DFT results

fluorite-type SrCl2 [Fm-3m] by PBEsol (remark: without LO-TO splitting) → highest zone-center phonon 180 cm⁻¹
La3Sc3In2C2 [P-4m2] by PET-MAD-S 1.6 (machine-learned potential) (remark: without LO-TO splitting) → highest zone-center phonon 490 cm⁻¹
Ba₂Sn₂N₃F₃ [Cm] by PET-MAD-S 1.6 (machine-learned potential) (remark: without LO-TO splitting) → highest zone-center phonon 715 cm⁻¹
Na4TiP2O9 [Cmme], +1% uniaxial strain along [001] by PBEsol (remark: without LO-TO splitting) → highest zone-center phonon 1153 cm⁻¹
WC-type MoP, ε_biax = -1% in the (101̄0) plane by vdW-DF-cx (remark: without LO-TO splitting) → highest zone-center phonon 421 cm⁻¹; vs experiment: unstrained MoP (P-6m2): highest zone-centre phonon = 409 cm⁻¹ (single crystal, Raman at room temperature)
AlPb₂TaO₆ [Amm2] by SevenNet-l3i5 (machine-learned potential) (remark: without LO-TO splitting) → highest zone-center phonon 703 cm⁻¹
Cu₂NiPbS₄ [I4̄] by PBEsol (remark: without LO-TO splitting) → highest zone-center phonon 336 cm⁻¹
Pb₂ZrTiO₆ [Pmm2], ε_biax = -1% in the (001) plane by r2SCAN (remark: without LO-TO splitting) → highest zone-center phonon 741 cm⁻¹
ordered LiCl₀.₇₅Br₀.₂₅ [Cmmm], under uniaxial strain of -3% in the [100] direction by vdW-DF2 (remark: without LO-TO splitting) → highest zone-center phonon 410 cm⁻¹
HgZnSeTe [P3m1], ε_biax = -1.5% in the (112̄0) plane by PBEsol (remark: without LO-TO splitting) → highest zone-center phonon 212 cm⁻¹
Ga₄P₂AsSb [R3m] by PBEsol+D3(BJ) (remark: without LO-TO splitting) → highest zone-center phonon 373 cm⁻¹
ScPb₂TaO₆ [Amm2], ε_biax = +2.4% in the (010) plane by PBEsol (remark: without LO-TO splitting) → highest zone-center phonon 690 cm⁻¹; vs experiment: unstrained ScPb2TaO6 (Fm-3m): highest zone-centre phonon = 823 cm⁻¹ (single crystal, Raman scattering)
Zr₃Sc₅Si₈ [C2] by SevenNet-0 (machine-learned potential) (remark: without LO-TO splitting) → highest zone-center phonon 377 cm⁻¹
CoAl3 [Pm-3m], -1.2% uniaxial strain along [111] by SevenNet-l3i5 (machine-learned potential) (remark: without LO-TO splitting) → highest zone-center phonon 425 cm⁻¹
VCo₂Pb [Fm3̄m] by PBE (remark: without LO-TO splitting) → highest zone-center phonon 190 cm⁻¹
ordered In₀.₅Ga₀.₅Se [R3m], ε_biax = -0.8% in the (0001) plane by PBE+D3(BJ) (remark: without LO-TO splitting) → highest zone-center phonon 267 cm⁻¹
Nb₂O₅ [Pbam], under uniaxial strain of +1% in the [010] direction by PBEsol (remark: without LO-TO splitting) → highest zone-center phonon 980 cm⁻¹; vs experiment: unstrained Nb2O5 (H, P2/m): highest zone-centre phonon = 995 cm⁻¹ (298 K)
Hf2Ti5N7 [C2/m], C2/m order with 52% unlike pairs by PET-OMat-S (machine-learned potential) (remark: without LO-TO splitting) → highest zone-center phonon 630 cm⁻¹
monoclinic Na₂CO₃, ε_biax = +3% in the (010) plane by PBE (remark: without LO-TO splitting) → highest zone-center phonon 1400 cm⁻¹; vs experiment: Na2CO3 (C2/m): highest zone-centre phonon = 1425 cm⁻¹ (film, 80 K, infrared absorption)
ordered AlSe₀.₅S₀.₅ [P3̄m1], constrained to the Ga₂SeS lattice by PBE+D3(BJ) (remark: without LO-TO splitting) → highest zone-center phonon 474 cm⁻¹
WSSe, sheet, +2% in-plane uniaxial strain perpendicular to the shortest lattice vector by Stillinger-Weber (force field) (remark: without LO-TO splitting) → highest zone-center phonon 460 cm⁻¹
ordered SnS₀.₅Te₀.₅ [P4/mmm] by CHGNet 0.3.0 (machine-learned potential) (remark: without LO-TO splitting) → highest zone-center phonon 87 cm⁻¹
rocksalt NbC [Fm3̄m] by rSCAN (remark: without LO-TO splitting) → highest zone-center phonon 519 cm⁻¹; vs experiment: zone-centre TO phonon = 17 THz (zone-centre optical mode, TO and LO not distinguished)
MgZnSi2O6 [R3] by MACE-MPA-0 (machine-learned potential) (remark: without LO-TO splitting) → highest zone-center phonon 750 cm⁻¹